Calculated properties

Calculations on Hf₃In (space group Fmmm, #69) with r2SCAN+D3(BJ)-ATM yield an average volume per atom of 21.6 A^3/atom.

Calculations on MgInAlSe3S (space group P1) with PBEsol yield a mean high-frequency relative permittivity of 5.934 and a mean long-wavelength refractive index of 2.436.

With GLLB-SC, we obtain for wurtzite ZnO (space group P63mc) (+3% shear strain between [0001] and [11-20]) a theoretical VBM–CBM gap of 2.30 eV. In experiments on unstrained ZnO (P63mc), the band gap is 3.2 eV (300 K).

With r2SCAN0, we obtain for scheelite-type calcium molybdenum oxide a theoretical VBM–CBM gap of 6.12 eV. Experiment gives it a band gap of 3.87 eV (powder, optical band gap).

With r2SCAN, we obtain for ordered Ba₀.₂₅Sr₀.₇₅AgSb (space group C2/m, #12) (remark: doubtful: the gap is so narrow that the bands may be inverted) an effective mass of electrons of 0.27 m_e.

With r2SCAN, we obtain for Tl2SbBi (space group I-42d) a DOS near E_F (about ±0.2 eV) of 0.150 states/eV per atom.

With r2SCAN, we obtain for chalcopyrite silver aluminum disulfide (-1.2% biaxial strain in the (001) plane) a strain perpendicular to the (001) plane of 1.740 %.

With HSE06, we obtain for Cd₂Gd₂NiPtGe₄ (space group C222, #21) a magnetic moment of 1.41 μB per atom.

Calculations on ZrTiPd (space group P4/nmm, #129) with LDA yield a DOS near E_F (about ±0.2 eV) of 0.889 states/eV per atom.

Calculations on BaBO3 (space group P1) with r2SCAN yield a lattice parameter a of 3.912 Å, a length of lattice vector b of 5.410 Å, a cell length c of 8.012 Å, a volumetric mass density of 4.145 g/cm³ and an average nearest-neighbor distance of 1.624 Å.

Calculations on TaIrNi (space group Imm2, #44) with HSE06 yield a minimum optical phonon frequency ω_min at the Γ point (imaginary modes negative) of 137.6 cm⁻¹.

Calculations on Ag₄TiTe₄ (space group I4̄2m, #121) with PET-OMAD-S+D3(BJ) (machine-learned potential) yield an average volume per atom of 27.0 A^3/atom.

With HSE06, we obtain for GeBi₂S₄ (space group R3̄m, #166) a theoretical VBM–CBM gap of 1.21 eV.

With PBEsol, we obtain for MgV₂Rh₃ (space group P4/mmm, #123) a DOS near E_F (about ±0.2 eV) of 1.114 states/eV per atom, a spin polarization near the Fermi level of 1.13 %, a shear modulus (VRH average) of 78.37 GPa, a Young's modulus E in the Hill approximation of 205.5 GPa, an elastic tensor component C11 of 291.8 GPa and an elastic tensor component C12 of 116.6 GPa.

Calculations on Cu₂VTe₂S₂ (space group Cmm2, #35) with rVV10 yield an average volume per atom of 24.5 A^3/atom.

With B3LYP, we obtain for ordered In₀.₄Al₀.₄Ga₀.₂P₀.₈As₀.₂ (space group Imm2, #44) a theoretical minimum direct band gap of 2.463 eV.

Calculations on KRb2Cu3P2 (space group R-3m) with r2SCAN+rVV10 yield an effective mass of electrons of 0.46 m_e.

Calculations on CuInAl₄O₈ (space group F4̄3m, #216) with PBEsol yield a heat of formation of -2.48 eV atom⁻¹.

With PBEsol, we obtain for ordered TaSi₁.₅Ge₀.₅C₂ (space group I4̄m2, #119) (-1.5% biaxial strain in the (110) plane) a minimum optical phonon frequency ω_min at the Γ point (imaginary modes negative) of 48.49 cm⁻¹.

With PBEsol, we obtain for K4Ca2Cd2BiSb3 (space group Fmm2) an average volume per atom of 34.0 A^3/atom.

With vdW-DF-cx, we obtain for CrNi₂Pd (space group P4/mmm, #123) a DOS near E_F (about ±0.2 eV) of 1.195 states/eV per atom, a mean Fermi velocity ⟨v_F⟩ of 2.225 10⁵ m/s, a spin polarization near the Fermi level of 76.27 % and a largest atomic spin magnetic moment of 2.334 Bohr magnetons.

With r2SCAN, we obtain for RuNiCuAl₂ (space group I4mm, #107) (+2.4% uniaxial strain along [110]) a lattice parameter a of 2.996 Å, a cell length c of 13.98 Å, a volumetric mass density of 7.340 g/cm³, an average nearest-neighbor distance of 2.503 Å, a shortest Ni nearest-neighbour distance of 2.481 Å and a longest Ni bond length in the first coordination shell of 2.996 Å.

Calculations on Hf₂VTiN₄ (space group Pmm2, #25) with optB86b-vdW yield a magnetic moment of 0.10 μB per atom.

With HSE06, we obtain for Ba₃La (space group P6̄m2, #187) (on the lattice of Ba3Sr) a theoretical VBM–CBM gap of 0.00 eV.

Calculations on SnPbGe₃Si₃ (space group Pm, #6) (+0.8% biaxial strain in the (001) plane) with WC yield an elastic strain energy of 1.225 meV/atom and an average of the two in-plane principal stresses (tension taken as positive) of 0.901 GPa.

With rev-vdW-DF2, we obtain for GaMg₂Ge (space group R3m, #160) a heat of formation of -0.01 eV atom⁻¹.

With HSE06, we obtain for Y₂ScZn (space group P4mm, #99) a heat of formation of -0.17 eV atom⁻¹.

With PBEsol+D3(BJ), we obtain for orthorhombic silicon(IV) sulfide (+3% uniaxial strain along [100]) (remark: doubtful: it relaxed to a cell whose proportions differ from the given one's by over 8%; without LO-TO splitting) a top zone-centre optical mode of 615 cm⁻¹. Measurements on unstrained SiS2 (bulk chain structure of edge-sharing tetrahedra, Ibam) find a highest zone-centre phonon of 630 cm⁻¹ (Raman).

Calculations on manganese aluminium boride MAB phase with PBEsol yield a DOS near E_F (about ±0.2 eV) of 0.537 states/eV per atom, a spin polarization near the Fermi level of 19.95 % and a largest atomic spin magnetic moment of 0.357 Bohr magnetons. Experiment gives it an ordered moment of 0.71 μB (for Mn, 1.6 K, neutron powder diffraction).

Calculations on ordered In₀.₇₅Ga₀.₂₅ (space group Pm3̄m, #221) with SCAN yield a theoretical VBM–CBM gap of 0.00 eV.

Calculations on AuAsTe4 (space group C2/m) (at 6 GPa) with HSE06 yield a DOS near E_F (about ±0.2 eV) of 0.418 states/eV per atom.

With r2SCAN, we obtain for TaCu2Al (space group P4mm) an intrinsic resistivity at 300 K of 12.9 μΩ cm.